Simulation summary

formula  space group  system  theory  remark  result  experimental value
CrRu5  Cmmm  -  PBEsol  -  DOS within ~0.2 eV of E_F 1.197 states/eV per atom  -
orthorhombic sodium aurate  Cmcm, orthorhombic  +2% uniaxial strain along [010]  HSE06@PBE  -  calculated minimum direct band gap 3.438 eV  -
hexagonal MoReS4  P-6m2, hexagonal  on the lattice of MoReSe4  mBEEF  -  DOS within ~0.2 eV of E_F 0.417 states/eV per atom  -
PbGe4O9  C2  -  OFR2  doubtful  m_h* (harmonic average over directions) 3.215 m_0  -
monoclinic Cs2CaZn2S4  C2/m, monoclinic  on the lattice of Cs2CaCd2S4  HSE06  -  calculated minimum direct band gap 3.381 eV  -
WOBr2I2  P1  -  r²SCAN+rVV10  -  average volume per atom 29 A^3/atom  -
PbSe  Pm-3m  at 6 GPa  MS-B86bl  -  average volume per atom 24 A^3/atom  PbSe (Fm-3m) at ambient pressure: volume = 28.45 Å³/atom (120 K, diffraction)
C6H12N2S4  P-1  -  PBEsol+D3(BJ)  -  average volume per atom 10 A^3/atom  -
CaInBr3  Pnma  -  MACE-MPA-0 (machine-learned potential)  -  G_Hill 5.04 GPa; aggregate Young's modulus Y (VRH) 12.69 GPa; Poisson's ratio ν_H in the Hill approximation 0.259; polycrystalline longitudinal sound velocity 2.081 km/s; shear sound speed (polycrystalline) 1.186 km/s; elastic-constant Debye temperature T_D 118.2 K  -
tetragonal MoFe2AuN  P4/mmm, tetragonal  -  mBEEF  -  net spin moment 1.0 μB/atom  -
triclinic PbBiAsS5  P-1, triclinic  -  PBEsol  -  average volume per atom 24 A^3/atom  -
cubic MnSTe  F-43m, cubic  -  HSE06  -  calculated minimum direct band gap 0.466 eV; m_h* (harmonic average over directions) 0.530 m_0; G_Hill 45.71 GPa; aggregate Young's modulus Y (VRH) 113.7 GPa; elastic stiffness c11 123.9 GPa; elastic stiffness c12 49.04 GPa  -